{"compound": "anti-Ruddlesden-Popper Ba4Sb2O", "expt.": "a = 5.116, c = 17.946 Å (diffraction)", "method": "PBE", "lattice constant a [Å]": 5.285, "cell parameter along the c axis [Å]": 18.42, "density ρ [g cm⁻³]": 5.220, "⟨dNN⟩ [Å]": 3.040}
{"compound": "Ge2BiGaTe5", "space_group": "P3m1", "system": "+3% uniaxial strain along [1-100]", "method": "r2SCAN+rVV10", "remark": "doubtful: the cells may differ in a second way, such as a distortion that only some of them made, so their differences needn't come from the stated change", "electronic density of states near the Fermi level (within about 0.2 eV) [states/eV per atom]": 0.293, "ΔE vs. the undeformed cell [meV atom⁻¹]": -0.807}
{"compound": "TiMoGe2Si2", "space_group": "F222", "method": "MS2", "remark": "doubtful: it includes the strain energy of another functional's geometry", "ΔHf [eV atom⁻¹]": -0.34}
{"compound": "strontium bismuth tantalum oxide Sr2BiTaO6", "space_group": "P4/mmm", "method": "PBE", "ΔHf [eV atom⁻¹]": -2.31}
{"compound": "hafnium niobium oxide HfNb2O6", "space_group": "C2", "system": "fixed HfTi2O6 cell", "method": "PBE", "⟨dNN⟩ [Å]": 1.907, "average nearest-neighbor distance at the 4-coordinate Nb site [Å]": 1.904}
{"compound": "VC", "space_group": "Fm-3m", "system": "on the lattice of TaC", "method": "LDA", "electronic density of states near the Fermi level (within about 0.2 eV) [states/eV per atom]": 0.770, "⟨vF⟩ [10⁵ m/s]": 3.677, "largest single-site spin moment (m_max) [Bohr magnetons]": 0.000}
{"compound": "rock-salt ScN", "space_group": "Fm-3m", "expt.": "Debye temperature = 721 K", "method": "LDA", "polycrystalline Poisson's ratio ν (Hill average)": 0.193, "longitudinal sound velocity vl (polycrystalline) [km/s]": 10.15, "shear sound speed (polycrystalline) [km/s]": 6.258, "θD^el [K]": 928.3}
{"compound": "PbBrI", "space_group": "P3m1", "system": "under biaxial strain of -0.8% in the (0001) plane", "method": "LDA", "ΔE vs. the undeformed cell [meV atom⁻¹]": 0.432, "mean in-plane stress σ∥ (positive = tensile) [GPa]": -0.257}